First-principles data

P2O5 (P41212); r²SCAN with spin–orbit coupling; r2SCAN-calculated gap including spin-orbit effects: 5.06 eV [observed: P2O5 (amorphous): optical gap = 8.6 eV (UV absorption edge)]
(NH4)3P3O6N3H3·H2O (P21); r²SCAN with spin–orbit coupling; r2SCAN-calculated gap including spin-orbit effects: 5.35 eV
Cd1 Ga1 In1 Se2 Te2 (C2); r²SCAN with spin–orbit coupling; r2SCAN-calculated gap including spin-orbit effects: 1.30 eV
Ba1 Cu6 Ge2 S8 (Pbcm); r²SCAN with spin–orbit coupling; r2SCAN-calculated gap including spin-orbit effects: 1.17 eV
Cs1 Li1 Na1 Sb1 (P21/m); r²SCAN with spin–orbit coupling; r2SCAN-calculated gap including spin-orbit effects: 1.04 eV
Li2MgGeCl6 (R3); r²SCAN with spin–orbit coupling; r2SCAN-calculated gap including spin-orbit effects: 4.26 eV
ordered ZrI0.5Br2.5 (Amm2); r²SCAN with spin–orbit coupling; r2SCAN-calculated gap including spin-orbit effects: 0.28 eV
thortveitite-type dicalcium diarsenate; r²SCAN with spin–orbit coupling; r2SCAN-calculated gap including spin-orbit effects: 4.47 eV
C6H4N3NaO3S (P21/c); r²SCAN with spin–orbit coupling; r2SCAN-calculated gap including spin-orbit effects: 3.57 eV
Ag1 F6 In1 Sr1 (P42nm); r²SCAN with spin–orbit coupling; r2SCAN-calculated gap including spin-orbit effects: 2.55 eV
C13H13N3O3 (P-1); r²SCAN with spin–orbit coupling; r2SCAN-calculated gap including spin-orbit effects: 1.38 eV
Cd1 P1 Sb1 Sr2 (Cmc21); r²SCAN with spin–orbit coupling; r2SCAN-calculated gap including spin-orbit effects: 0.75 eV
magnesium scandium sulfide (Pnma); r²SCAN with spin–orbit coupling; r2SCAN-calculated gap including spin-orbit effects: 2.07 eV [observed: MgSc2S4 (Fd-3m): band gap = 3.0 eV (powder, 300 K, optical)]
C15H10ClFO3S (P-1); r²SCAN with spin–orbit coupling; r2SCAN-calculated gap including spin-orbit effects: 3.50 eV
Cl7 Mg2 Tl3 (Cmmm); r²SCAN with spin–orbit coupling; r2SCAN-calculated gap including spin-orbit effects: 3.67 eV
Br6 Cs1 Cu1 Se1 (C2); r²SCAN with spin–orbit coupling; r2SCAN-calculated gap including spin-orbit effects: 0.88 eV
C10H2F4O2S (P-1); r²SCAN with spin–orbit coupling; r2SCAN-calculated gap including spin-orbit effects: 3.24 eV
Br4 Ca1 Li1 Rb1 (P21/m); r²SCAN with spin–orbit coupling; r2SCAN-calculated gap including spin-orbit effects: 4.82 eV
Ag1 Br4 Ca1 Na1 (Imma); r²SCAN with spin–orbit coupling; r2SCAN-calculated gap including spin-orbit effects: 3.46 eV
TeSO5 (P-1); r²SCAN with spin–orbit coupling; r2SCAN-calculated gap including spin-orbit effects: 3.78 eV
Ti2NiOsSb2 (I-42d); r²SCAN with spin–orbit coupling; r2SCAN-calculated gap including spin-orbit effects: 0.46 eV
boron monoselenide (Fmm2); r²SCAN with spin–orbit coupling; r2SCAN-calculated gap including spin-orbit effects: 2.10 eV
Cs3 S3 Sb1 (P213); r²SCAN with spin–orbit coupling; r2SCAN-calculated gap including spin-orbit effects: 2.98 eV
O8 S2 Sr1 Zn1 (R-3); r²SCAN with spin–orbit coupling; r2SCAN-calculated gap including spin-orbit effects: 6.09 eV